Computed values

With HSE06, we obtain for rubidium magnesium fluoride (Rb₂MgF₄) in Fd3̄m, no. 227 a computed Eg of 7.94 eV.
With r2SCAN+rVV10, we obtain for Rb3Ni6S8 in Amm2 (remark: the magnetic order is undecided) a net magnetization of 0.05 μ_B/atom.
With r2SCANh, we obtain for LiAsO3 in Pnna a volume per atom of 8.8 Å3/atom. As measured, LiAsO3 (R-3) has a volume of 9.48 Å³/atom (diffraction).
With r2SCAN+U, we obtain for lead iron oxide (Pb₂Fe₂O₅) in P4mm, no. 99 a volume per atom of 14.3 Å3/atom.
With HSE06, we obtain for gamma-AlO(OH) in Cmc2₁, no. 36 a computed Eg of 7.27 eV.
Calculations on gadolinium magnesium nitride (Gd₃MgN) in Pm3̄m, no. 221 with r2SCAN yield a heat of formation of -0.74 eV atom⁻¹.
Calculations on barium zinc oxide (BaZnO₂) in P3₁21, no. 152 with r2SCAN yield a G-modulus of 36 GPa and a Young modulus of 96 GPa.
Calculations on Ba₆Fe₃Ge₅Te₅ in R3̄m, no. 166 with the learned potential PET-OMATPES, at its own relaxed structure and not DFT's yield a mean atomic volume of the MLFF-optimized structure of 32.38 Å3/atom, an E_f (MLIP energies, MLIP-relaxed geometries) of -1.238 eV atom⁻¹ and an energy relative to competing phases from a machine-learning potential at its own optimized geometries of 33 meV per atom.